Simulation summary

- GaN (gallium mononitride) [P42/mnm, tetragonal], at 4 GPa: DFT (r2SCAN) (remark: without LO-TO splitting) highest phonon wavenumber at q = 0 (without LO–TO splitting) 772 cm⁻¹ [measured: GaN (F-43m) at ambient pressure: highest zone-centre phonon 552 cm⁻¹]
- CdHg2Te2Se [Cmc21, orthorhombic]: Stillinger-Weber (force field) Hill-averaged shear modulus G_H 18.11 GPa, VRH-averaged elastic modulus E 47.97 GPa, highest zone-center phonon frequency of the computed cell 233.7 cm⁻¹, ν_VRH 0.325, longitudinal wave speed c_L in a polycrystal 3.068 km/s, aggregate shear-wave velocity V_S 1.564 km/s
- post-perovskite magnesium metagermanate, -1% biaxial strain in the (010) plane: rMS-RPBEl strain energy per atom 3.381 meV per atom, mean in-plane normal stress in the tension-positive convention -4.474 GPa
- Ca2MgN2 [C2/m], -0.5% biaxial strain in the (001) plane: hybrid DFT (HSE06) cell volume per atom 17.4 Å³ per atom